Au4NaF5 (space group I4/m); r²SCAN+rVV10; density ρ 10.66 g/cm3; energy above the lowest-energy combination of other phases 284 meV atom⁻¹; E_coh 3.11 eV per atom
zinc-blende AlN; r²SCAN+rVV10; calculated band gap 3.90 eV [measured: band gap = 5.34 eV (zincblende)]
BaSrF4 (space group I41/amd); DFT-r2SCAN; average volume per atom 17.9 A^3/atom
Pd13Ni2 (space group P-1); DFT-r2SCAN; density ρ 11.43 g/cm3; energy above the lowest-energy combination of other phases 12 meV atom⁻¹; E_coh 4.17 eV per atom; density of states at the Fermi energy 1.05 per eV per atom
PH4Br (space group P4/nmm); the RPA on formation and cohesion (on r²SCAN's orbitals); cohesive energy in the random-phase approximation 2.51 eV per atom; energy of formation from the elements within the RPA -0.21 eV per atom [measured: formation enthalpy = -127.6 kJ/mol (298 K)]
GeAsSe (space group Pnna); r²SCAN+rVV10; calculated band gap 1.81 eV
KLiF2 (space group C2/c); DFT-HSE06; calculated band gap 8.66 eV
chalcopyrite ZnGeSb2, (102)-oriented surface; r²SCAN+rVV10; surface energy σ 0.73 J m⁻²
ZnCdTeS (space group R3m); r²SCAN+rVV10; shear modulus of elasticity 20 GPa; Young's modulus 54 GPa
SrPd4Si (space group Pnma), (101) surface; DFT-r2SCAN; surface energy σ 1.18 J m⁻²
Ti2TaSn (space group Cmcm); anisotropic Eliashberg theory in r²SCAN; anisotropic Migdal–Eliashberg critical temperature Tc calculated with r²SCAN 1.3 K
NiCa3Ge3 (space group C2/m); DFT-r2SCAN; average volume per atom 21.8 A^3/atom
LaNiO4 (space group P-1); r²SCAN+U; net spin moment 0.00 Bohr magnetons per atom
Pt4Cu3CaO12 (space group Im-3), (310)-oriented surface; DFT-r2SCAN (remark: may be polar); surface energy σ 1.52 J m⁻²
MnP-type NiSi (space group Pnma); the RPA on formation and cohesion (on r²SCAN's orbitals); cohesive energy in the random-phase approximation 4.75 eV per atom; energy of formation from the elements within the RPA -0.385 eV per atom [measured: formation enthalpy = -85.3 kJ/mol (298 K)]
AgHg2GaS4 (space group I-42m); DFT-HSE06; calculated smallest direct band-gap energy Eg,dir 1.19 eV; calculated E_gap with SO coupling 1.18 eV
L12 NiFe3; DFT-r2SCAN; highest magnetic moment on any atom 2.94 μ_B; μ0M 2.29 T; Fermi-level spin polarization magnitude 74 %; energy of the lowest non-ferromagnetic order relative to the ferromagnetic state 110 meV per magnetic atom
BaThSb2 (space group R-3m); derived from r²SCAN and from the RPA on the volume (on r²SCAN's orbitals); decrease in size with the random phase approximation 3.2 %
CsSi2O5H (space group C2/m); diffusion Monte Carlo on cohesion (with LDA's fixed nodes, against r²SCAN); DMC correction to the cohesive energy 0.02 eV per atom
Tl2S3 (space group Cc), (010) surface; r²SCAN+rVV10; surface energy σ 0.28 J m⁻²
CuMnTi2 (space group Fm-3m), (111)-oriented surface, nonmagnetic calculation; DFT-r2SCAN; WF 3.71 eV
FeSi-type CrSi; DFT-r2SCAN (remark: the magnetic order is undecided); net spin moment 0.30 Bohr magnetons per atom
CaAs2O6 (space group P-31m); r²SCAN, quasi-harmonic to first order; coefficient of linear thermal expansion parallel to c at room temperature from DFT with the r2SCAN functional 8.1 ×10⁻⁶ K⁻¹
nevskite (BiSe) (space group P-3m1); r²SCAN+rVV10; ΔHf -0.36 eV per atom [measured: formation enthalpy = -46.1 kJ/mol (298.15 K)]
SnCaSr (space group Pnma), (201)-oriented surface; r²SCAN+rVV10; surface energy σ 0.83 J m⁻²
NiHf2 (space group I4/mcm), (332)-oriented surface, nonmagnetic calculation; DFT-r2SCAN; WF 3.98 eV
paratellurite (TeO2); DFT-r2SCAN; bulk elastic modulus 40 GPa [measured: bulk modulus = 45.3 GPa (single crystal, 303 K, resonant ultrasound spectroscopy)]
Ni3La4Ge (space group Pmm2); DFT-r2SCAN; shear modulus of elasticity 16 GPa; Young's modulus 45 GPa
cubic InN; r²SCAN+rVV10; ΔHf -0.14 eV per atom [measured: InN (wurtzite, P63mc): formation enthalpy = -4.6 kcal/mol, or -0.0997 eV/atom (298 K)]
RuFe3 (space group P-6m2), nonmagnetic calculation; DFT-r2SCAN; average volume per atom 10.9 A^3/atom
Ca2BaP2 (space group P-3m1); diffusion Monte Carlo on cohesion (with LDA's fixed nodes, against r²SCAN+rVV10); DMC correction to the cohesive energy -0.30 eV per atom
CsLiLa2S4 (space group Cmcm); r²SCAN+rVV10; ΔHf -2.18 eV per atom